First-principles data

With DFT (PBEsol), we obtain for a (100) film of HfZrSn2S8 (about 12 Å thick, with Se for the outermost S) an electron affinity of 5.47 eV. Calculations on the (100) ordered GaP0.5As0.5 surface (space group Pca21, no. 29) (10.2-Å-thick slab) with DFT (r2SCAN) yield an electron affinity of 4.04 eV. With HISS, we obtain for the (010) Cu2HfS3 surface (space group P21/m, no. 11) (9.1-Å-thick slab) an electron affinity of 4.55 eV. With DFT-LDA, we obtain for the (11-20) ordered Mg0.4Zn0.6S0.2Te0.8 surface (space group R3m, no. 160) (4.3-Å-thick slab) an electron affinity of 2.89 eV. Calculations on the (11-20) ordered Ga0.6Al0.4P0.8Sb0.2 surface (space group R3m, no. 160) (3.9-Å-thick slab) with r2SCAN+SOC yield an electron affinity of 3.63 eV. Calculations on the (010) ordered Cd0.6Zn0.4S0.6Te0.4 surface (space group Cm, no. 8) (8.3-Å-thick slab) with DFT (PBEsol) yield an electron affinity of 3.92 eV. With DFT-LDA, we obtain for the Br_I defect in a sheet of La2GeI2 (site fraction 1/14) (remark: doubtful: the result may have an error that comes from the set-up or the analysis) an electron affinity of 4.85 eV. With r2SCAN+rVV10+SOC, we obtain for the (100) Ba2MgS2I2 surface (space group I4/mmm, no. 139) (12.4-Å-thick slab) an electron affinity of 2.25 eV. With DFT (PBEsol), we obtain for the (010) Ba2Zn2PAsO surface (space group Cm, no. 8) (6.1-Å-thick slab) an electron affinity of 3.05 eV. With hybrid DFT (HSE06), we obtain for the (100) perovskite cadmium metastannate surface (5.6-Å-thick slab) an electron affinity of 4.55 eV. With hybrid DFT (HSE06), we obtain for the (110) BeSiSb2 surface (space group I-42d, no. 122) (10.2-Å-thick slab) an electron affinity of 4.51 eV. With hybrid DFT (HSE06), we obtain for the (100) surface of SrTe3 (space group P-421m) (7.8 Å film) an electron affinity of 3.92 eV. With DFT (r2SCAN), we obtain for the (100) ordered Zr0.75Ti0.25O2 surface (space group Cmmm, no. 65) (10.1-Å-thick slab) an electron affinity of 4.73 eV. With hybrid DFT (HSE06), we obtain for the (100) Ba2HgSb2 surface (space group Cmc21, no. 36) (9.7-Å-thick slab) an electron affinity of 2.65 eV. With WC, we obtain for the (11-20) surface of KMnVF6 (space group P312) (5.5 Å film) an electron affinity of 2.95 eV. With BEEF-vdW, we obtain for the (010) LiAuS2 surface (space group C2/m, no. 12) (12.4-Å-thick slab) an electron affinity of 4.75 eV. Calculations on a two-dimensional (2D) nanosheet of molybdenum ditelluride (MoTe2) (space group P-6m2, no. 187) (2-layer slab) with TASK yield an electron affinity of 3.60 eV. Experiment gives MoTe2 (P63/mmc) an electron affinity of 4.14 eV (film, 5.6 nm, UPS valence edge combined with the Tauc gap). With PBEsol+D3(BJ), we obtain for the (001) NaCl-type potassium bromide surface (16.4-Å-thick slab) an electron affinity of 0.92 eV. In experiments on KBr (Fm-3m), the electron affinity is 0.5 eV (single crystal, from Ag vacuum threshold minus Ag contact barrier, internal photoemission threshold). Calculations on the (11-20) InAl4N2P3 surface (space group R3m, no. 160) (3.6-Å-thick slab) with r2SCAN+rVV10 yield an electron affinity of 3.55 eV. With DFT (PBEsol), we obtain for the (010) Ga3NP2 surface (space group Imm2, no. 44) (21.9-Å-thick slab) an electron affinity of 4.92 eV. With BEEF-vdW, we obtain for the (10-10) NaRhS2 surface (space group P-3m1, no. 164) (9.3-Å-thick slab) an electron affinity of 4.96 eV. Calculations on the (11-20) Li2TiN2 surface (space group P-3m1, no. 164) (7.6-Å-thick slab) with DFT-LDA yield an electron affinity of 3.16 eV. With hybrid DFT (HSE06), we obtain for the (001) NiVO4 surface (space group C2/m, no. 12) (18.0-Å-thick slab) (remark: doubtful) an electron affinity of 6.76 eV. Calculations on the (11-20) surface of MgBeZn2Te4 (space group P3m1) (10.6 Å film) with HISS yield an electron affinity of 2.86 eV.